Simulation summary

Formula, Symmetry, System, measured, Functional, Remark, Result
MgHgMn2Te4, R3m, -, -, HSE06, not the ground state, C44 11.90 GPa; highest spin moment of any atom 4.693 Bohr magnetons; VRH Poisson's ratio 0.344; longitudinal sound velocity vl (polycrystalline) 3.339 km s⁻¹; polycrystalline transverse sound velocity 1.628 km s⁻¹; Debye temperature from elastic constants 168.5 K
BaLaS2Br, P4/nmm, -, -, PET-MAD-S 1.6 (machine-learned potential), -, C44 21.44 GPa; VRH Poisson's ratio 0.278; longitudinal sound velocity vl (polycrystalline) 3.542 km s⁻¹; polycrystalline transverse sound velocity 1.964 km s⁻¹; Debye temperature from elastic constants 209.1 K
NiLiAs, F-43m, -, -, PBEsol, -, C44 34.03 GPa; VRH Poisson's ratio 0.348; longitudinal sound velocity vl (polycrystalline) 4.971 km s⁻¹; polycrystalline transverse sound velocity 2.397 km s⁻¹; Debye temperature from elastic constants 334.5 K
MgPo, F-43m, -, -, r2SCAN, -, C44 16.03 GPa; VRH Poisson's ratio 0.341; longitudinal sound velocity vl (polycrystalline) 3.007 km s⁻¹; polycrystalline transverse sound velocity 1.477 km s⁻¹; Debye temperature from elastic constants 148.3 K
Au2AgSb, P4/mmm, -, -, r2SCAN, -, C44 13.16 GPa
CeS, Fm-3m, -, -, PBEsol, -, C44 28.72 GPa; VRH Poisson's ratio 0.267; longitudinal sound velocity vl (polycrystalline) 5.163 km s⁻¹; polycrystalline transverse sound velocity 2.909 km s⁻¹; Debye temperature from elastic constants 344.3 K
LaCoPtSi2, P4/nmm, at the lattice parameters of LaIrPtSi2, -, SevenNet-l3i5 (machine-learned potential), -, C44 31.20 GPa; VRH Poisson's ratio 0.360; longitudinal sound velocity vl (polycrystalline) 4.108 km s⁻¹; polycrystalline transverse sound velocity 1.923 km s⁻¹; Debye temperature from elastic constants 245.5 K
Y2Hf2Ni3, R-3m, -, -, SevenNet-0 (machine-learned potential), -, C44 27.03 GPa; VRH Poisson's ratio 0.391; longitudinal sound velocity vl (polycrystalline) 3.508 km s⁻¹; polycrystalline transverse sound velocity 1.487 km s⁻¹; Debye temperature from elastic constants 183.5 K
Sc6Cu2Ga3Sn, I4mm, -, -, MACE-MPA-0 (machine-learned potential), -, C44 48.53 GPa; VRH Poisson's ratio 0.324; longitudinal sound velocity vl (polycrystalline) 4.659 km s⁻¹; polycrystalline transverse sound velocity 2.376 km s⁻¹; Debye temperature from elastic constants 297.1 K
SrPtSb, P63/mmc, -, -, SevenNet-0 (machine-learned potential), -, C44 13.51 GPa; VRH Poisson's ratio 0.373; longitudinal sound velocity vl (polycrystalline) 3.309 km s⁻¹; polycrystalline transverse sound velocity 1.487 km s⁻¹; Debye temperature from elastic constants 165.0 K
NbP, I41md, -, "C44 = 109 GPa (tetragonal non-centrosymmetric, single crystal, 77 K, ultrasound pulse-echo)", PBEsol, -, C44 111.7 GPa; VRH Poisson's ratio 0.261; longitudinal sound velocity vl (polycrystalline) 7.343 km s⁻¹; polycrystalline transverse sound velocity 4.176 km s⁻¹; Debye temperature from elastic constants 553.8 K
Co4Pt5Zn, P4/mmm, -, -, PET-OMat-S (machine-learned potential), -, C44 98.44 GPa; VRH Poisson's ratio 0.290; longitudinal sound velocity vl (polycrystalline) 4.332 km s⁻¹; polycrystalline transverse sound velocity 2.357 km s⁻¹; Debye temperature from elastic constants 327.1 K
Al3CoNi, P3m1, -, -, EAM (force field), -, C44 23.25 GPa; VRH Poisson's ratio 0.402; longitudinal sound velocity vl (polycrystalline) 5.142 km s⁻¹; polycrystalline transverse sound velocity 2.082 km s⁻¹; Debye temperature from elastic constants 280.8 K
Ca3PBrCl2, P4/mmm, -, -, PET-MAD-S 1.6+D3(BJ) (machine-learned potential), -, C44 22.56 GPa; VRH Poisson's ratio 0.213; longitudinal sound velocity vl (polycrystalline) 5.495 km s⁻¹; polycrystalline transverse sound velocity 3.319 km s⁻¹; Debye temperature from elastic constants 365.8 K
Ba3SiN3, R-3, -, -, MACE-MPA-0+D3(BJ) (machine-learned potential), -, C44 22.77 GPa; VRH Poisson's ratio 0.298; longitudinal sound velocity vl (polycrystalline) 4.046 km s⁻¹; polycrystalline transverse sound velocity 2.172 km s⁻¹; Debye temperature from elastic constants 259.0 K
SnSSe, P63mc, -, -, LDA, doubtful: it relaxed to a cell whose proportions differ from the given one's by over 8%, C44 20.97 GPa; VRH Poisson's ratio 0.268